Simulation summary

NiCo₂S₄ (Fd3̄m) / DFT (PBEsol) / cell volume per atom 13.9 Å3/atom
Co (Fm-3m) / vdW-DF-cx / cell volume per atom 10.5 Å3/atom [experiment: volume = 11.13 Å³/atom (diffraction)]
Pb3HfTi2O9 (Cmmm) / DFT-LDA / cell volume per atom 12.5 Å3/atom
BaAl₂HfO₆ (R32), under 4.5 GPa pressure / PET-OMAD-S+D3(BJ) (machine-learned potential) / cell volume per atom 10.3 Å3/atom